Lu₂Ru₂Sn [C2/c] was studied in r²SCAN, where its density equals 10.86 g/cm³, its energy above competing phases equals 59 meV/atom, its cohesive energy equals 5.42 eV/atom and its states at Fermi level equals 0.26 per eV per atom.
anatase-type ZrO2 [I41/amd] was studied in r²SCAN, where its shear modulus equals 40 GPa and its Young's modulus equals 111 GPa. Experiment gives ZrO2 (baddeleyite, P21/c) a shear modulus of 97 GPa. Experiment gives ZrO2 (phase not stated) a Young's modulus of 200 GPa.
Within DD-r²SCANH with spin-orbit coupling, defect chalcopyrite mercury gallium sulfide is found to have an excess of the least direct gap over the band gap by DD-r2SCANH of 0.00 eV.
Within r²SCAN, WTcIr₂ [Cmcm] is found to have a volume of 14.4 Å³ per atom.
Within band alignment in G0W0 (on r²SCAN's bands), the (0001) Rb₂BaMo₂O₈ surface [R-3m] (remark: the crystal distorts in a learned potential) is found to have an ionisation energy by G0W0 at the most stable face of 6.92 eV and an electron affinity by G0W0 at the most stable face of -0.40 eV.
Within r²SCAN+rVV10, Er₂RhSi₂B [Fddd] (remark: 4f moments left out) is found to have a magnetic moment of 0.00 μB per atom.
SrLaPTe [Pmmn] was studied in HSE06+D3, where its volume equals 30.5 Å³ per atom.
the (112) Ca₅Si₃ surface [I4/mcm] (terminated at a different atomic plane) was studied in r²SCAN, where its surface energy equals 0.81 J/m².
Within r²SCAN, the (021) ordered AgCoTe₂.₅Se₀.₅ surface [Pmmn] is found to have a work function of 4.99 eV.
MgZnGeSeBrCl₃ [P3m1] was studied in HSEsol, where its volume equals 25.1 Å³ per atom.
HgMnTeO6 [P-31c] was studied in r²SCAN, where its bulk modulus equals 130 GPa.
Ti2OsIr2Ge2 [I-42d] was studied in r²SCAN, where its electronic permittivity by r2SCAN equals 25.40.
Tl₂Zn₅Te₆ [Pm] was studied in r²SCAN+rVV10, where its density equals 6.53 g/cm³ and its cohesive energy equals 2.62 eV/atom.
Within r²SCAN+U, Sr7AgCu24O32 [Cmmm] is found to have a theoretical band gap of 0.00 eV.
Within r²SCAN, Ti₂V₅W₅Cd₆ [Amm2] is found to have a formation energy of -0.04 eV per atom.
CsGaS₃ [P2₁/c] was studied in HSE06, where its theoretical band gap equals 3.63 eV. Measurements on it find a band gap of 2.78 eV (powder, optical absorption edge).